Computed values

1. phenakite-type Li2MoO4: revPBE theoretical bandgap 4.38 eV
2. Magnéli phase V5O9: B3LYP theoretical bandgap 1.77 eV [experimental value: band gap 0.2 eV]
3. argyrodite-type Ag7AsS6, on the r2SCAN structure: HSE06 theoretical bandgap 1.50 eV
4. Co3Al2Si3O12 (Ia-3d, No. 230): HSE06 theoretical bandgap 5.04 eV
5. Na3VB6O13 (P212121, No. 19), on the r2SCAN structure: HSE06 with spin-orbit coupling theoretical bandgap 5.17 eV
6. CoF2 (P42/mnm): PBE theoretical bandgap 0.56 eV
7. PrScO3 (Pnma, No. 62), on the r2SCAN structure: HSE06 (remark: 4f levels left out) theoretical bandgap 6.04 eV [experimental value: band gap 4.74 eV]
8. BaV6O11 (P63/mmc): BLYP theoretical bandgap 0.00 eV
9. Ag3VO4 (C2/c), on the r2SCAN structure: an optimally tuned hybrid with spin-orbit coupling theoretical bandgap 2.89 eV
10. stannite-type Cu2CoSnS4, on the r2SCAN structure: r²SCAN with its own U and V theoretical bandgap 0.65 eV
11. BaMnF4 (Cmc21): B3LYP theoretical bandgap 5.28 eV
12. Be2C (Fm-3m): HSE06+D3 theoretical bandgap 1.94 eV
13. Ba3GeS5 (Pnma, No. 62), on the r2SCAN+rVV10 structure: PBE0 theoretical bandgap 3.89 eV [experimental value: band gap 3.0 eV (orthorhombic, single crystal)]
14. BaSn2S5 (Pccn), on the r2SCAN+rVV10 structure: DD-r²SCANH with spin-orbit coupling theoretical bandgap 2.90 eV [experimental value: BaSn2S5 (orthorhombic): band gap 2.35 eV (single crystal, approximate value)]
15. chalcopyrite AgAlS2, on the r2SCAN structure: evGW0 theoretical bandgap 3.64 eV [experimental value: band gap 3.13 eV (single crystal, room-temperature gap)]
16. Bi2O2Se (I4/mmm, No. 139), on the r2SCAN structure: GLLB-SC theoretical bandgap 1.60 eV
17. c-Zr3N4 (I-43d, No. 220), on the r2SCAN structure: r²SCANh theoretical bandgap 1.59 eV [experimental value: band gap 1.6 eV (cubic (c-Zr3N4))]
18. tetragonal Na3PS4 (P-421c, No. 114): B3LYP theoretical bandgap 3.80 eV [experimental value: band gap 4.05 eV (powder, UV-vis diffuse reflectance)]
19. eitelite Na2Mg(CO3)2: HSE06 theoretical bandgap 6.61 eV
20. BaSm2CuO5 (Pnma): revPBE (remark: 4f levels left out) theoretical bandgap 0.87 eV
21. orthorhombic GeSe, on the r2SCAN+rVV10 structure: DD-r²SCANH with spin-orbit coupling theoretical bandgap 1.37 eV [experimental value: band gap 1.0 eV (single crystal, optical absorption)]
22. B1 YbTe: LDA theoretical bandgap 0.00 eV [experimental value: band gap 2.0 eV]
23. rutile FeF2 (P42/mnm): HSE06 theoretical bandgap 3.59 eV
24. ThOTe (P4/nmm, No. 129), on the r2SCAN structure: HISS (remark: it relaxed far from the starting structure) theoretical bandgap 1.74 eV [experimental value: optical gap 1.45 eV (at an unstated temperature, by optical absorption, on a single crystal)]